First-principles data

[MACE-MPA-0 (machine-learned potential)] PtNiCu2 (I4/mmm), Co substituting for Ni, 1 in 8: substitution energy = 0.4 eV
[PBEsol] trigonal IO6PtRb (P312): bulk modulus = 56 GPa
[LDA] monoclinic bismuth rhodium bromide (BiRhBr6) (C2), nanosheet, 1 layer: ionization potential = 6.5 eV
[r²SCAN] ilmenite zinc tin trioxide(10-11) surface, 8.7 Å film: surface energy = 1.9 J/m²
[r²SCAN] hexagonal tungsten monocarbide: volume = 10 Å³ per atom [measured: volume = 10.38 Å³/atom (diffraction)]
[HSE06] monoclinic rubidium magnesium manganese chloride (RbMgMnCl6) (C2), (100) facet, 9.8 Å film: largest spin moment on one atom = 3.846 μB
[PBEsol] orthorhombic tantalum boride (Ta3B4) (Immm), Re-on-Ta substitution (7-fold site), 1 in 15: density of states within about 0.4 eV of the Fermi level = 0.296 states/eV per atom
[r2SCAN+SOC] monoclinic NSSc4 (C2/m), Br-on-S substitution, 1 in 6 (remark: doubtful: it includes the strain energy of another functional's geometry): substitution energy = 2.6 eV
[PBEsol] orthorhombic tantalum lead selenide (TaPbSe2) (Cmcm): volume = 24 Å³ per atom [measured: TaPbSe2 (P-6m2): volume = 23.96 Å³/atom (diffraction)]
[TASK] Cs2K2ZnSb2 (R-3m), neutral Sb vacancy, 28-atom cell: net spin moment of the cell = 1 μB, largest spin moment on one atom = 0.012 μB
[r2SCAN+rVV10] LaIr3Pt2 (P6/mmm), Au substituting for Pt, 1 in 12: density of states within about 0.4 eV of the Fermi level = 0.740 states/eV per atom
[MACE-MPA-0 (machine-learned potential)] tetragonal intermetallic Sc4Ru3Fe (I4/mmm): lowest optical phonon at the zone centre (negative if imaginary) = 91.73 cm⁻¹
[PBEsol] hexagonal intermetallic UPdSn (P6_3/mmc): lattice constant a = 4.914 Å, lattice constant c = 5.670 Å, density = 12.97 g/cm³, mean distance to the nearest neighbour = 2.835 Å, shortest distance between two atoms = 2.835 Å [measured: a = 4.608, c = 7.31 Å (CaIn2 type, X-ray diffraction)]
[OFR2] rhombohedral ordered Rb0.8K0.2H (R-3m) (remark: doubtful: it includes the strain energy of another functional's geometry): energy of formation = -0.2 eV per atom
[r²SCAN] trigonal intermetallic PdAuNiSn2(11-20) surface (P3m1), 8.7 Å film (remark: doubtful): density of states within about 0.2 eV of the Fermi level = 0.496 states/eV per atom
[r²SCAN] tetragonal titanium aluminum nitride (TiAlN) (I-4m2): lattice constant a = 4.171 Å, lattice constant c = 8.143 Å, density = 4.165 g/cm³, mean distance to the nearest neighbour = 2.022 Å, shortest distance between two atoms = 2.001 Å